Mn5Ga2Al (I4/mmm) was studied in MACE-MPA-0 (machine-learned potential) (remark: not the ground state), where its K0 equals 124 GPa.
CaIn2SiO6 (Cc) was studied in r²SCAN, where its formation enthalpy equals -2.4 eV/atom.
Within mTASK, Pb2Ge3C (Cm) is found to have a calculated energy gap of 0.0 eV.
Within PET-MAD-S 1.6+D3(BJ) (machine-learned potential), Zr2TiS3Se3 (R3) (+1% uniaxial strain along [11-20]) is found to have a volume per atom of 23 Å3/atom.
Mg2CdS2Te (Cmc21) was studied in WC, where its calculated minimum direct band gap equals 2.053 eV.
BaMgO2 (P4/mmm) was studied in PBEsol, where its elastic tensor component C44 equals 50.63 GPa, its Voigt-Reuss-Hill Poisson ratio ν_VRH equals 0.276, its polycrystalline longitudinal sound velocity equals 5.693 km s⁻¹, its polycrystalline transverse sound velocity equals 3.168 km s⁻¹ and its Debye temperature from elastic wave velocities equals 413.4 K.
Within r²SCAN, Al7NAs6 (R3m) is found to have a conduction-band effective mass of 0.19 m_0.
Within revM06, GeHBr3 (P63) is found to have a calculated energy gap of 6.5 eV.
Within SevenNet-l3i5 (machine-learned potential), FePd (iron palladium) (R-3m) is found to have an elastic tensor component C44 of 39.58 GPa, a Voigt-Reuss-Hill Poisson ratio ν_VRH of 0.407, a polycrystalline longitudinal sound velocity of 4.960 km s⁻¹, a polycrystalline transverse sound velocity of 1.968 km s⁻¹ and a Debye temperature from elastic wave velocities of 274.7 K.
Na4MgSi2Se6 (C2) (-3% uniaxial strain along [100]) was studied in LAK, where its conduction-band effective mass equals 0.82 m_0.
CO2 (carbon dioxide) (P42/mnm) (started as P42/mnm) was studied in LDA (remark: doubtful: it includes the strain energy of another functional's geometry), where its formation enthalpy equals -1.4 eV/atom.
Within PBEsol, Zr2Ta2CN3 (Imm2) is found to have an electronic density of states near the Fermi level (within about 0.2 eV) of 0.463 states/eV per atom.
Within HSE06, SrCu2GeSe4 (I-42m) (on the lattice of SrCu2GeS4) is found to have a calculated minimum direct band gap of 0.988 eV.
Within optPBE-vdW, CoBi2O6 (P-31m) is found to have a volume per atom of 13 Å3/atom.
Within TASK, Mn3FePd4 (P4/mmm) (remark: not the ground state) is found to have an electronic density of states near the Fermi level (within about 0.2 eV) of 0.434 states/eV per atom, a DOS spin polarization near EF of -52.58 % and a largest local magnetic moment (spin contribution) of 4.249 Bohr magnetons.
Within PBEsol, Cr3Se4 (P-1) is found to have a maximum distance from Cr to its first-shell neighbors of 2.592 Å.
YPtSiGe (C2/m) was studied in SCAN+rVV10 (remark: doubtful: it includes the strain energy of another functional's geometry), where its formation enthalpy equals -1.1 eV/atom.
Within LAK, Cs2RuF6 (Fm-3m) (remark: doubtful: it includes the strain energy of another functional's geometry) is found to have a formation enthalpy of -2.7 eV/atom.
Within MACE-MPA-0 (machine-learned potential), rock-salt thorium monosulfide is found to have a volume per atom of 23 Å3/atom. In the lab, it shows a volume of 22.80 Å³/atom (diffraction).
Sc2VAsO8 (Amm2) (+1.5% biaxial strain in the (001) plane) was studied in PBEsol, where its calculated energy gap equals 3.1 eV.
AgSiBi2Te4 (P2/m) (at 2 GPa) was studied in PBEsol, where its electronic density of states near the Fermi level (within about 0.2 eV) equals 0.440 states/eV per atom.
TaSn3Se6Te2 (P-6m2) was studied in r2SCAN+D3(BJ) (remark: doubtful: it includes the strain energy of another functional's geometry), where its formation enthalpy equals -0.2 eV/atom.
Within PBEsol, Ni7Hg (Fm-3m) (remark: doubtful) is found to have a net spin moment of 0.4 μB per atom.
Within r2SCAN+D3(BJ), ZrS2 (zirconium(IV) sulfide) (P63mc) (+1% biaxial strain in the (0001) plane) is found to have a volume per atom of 23 Å3/atom.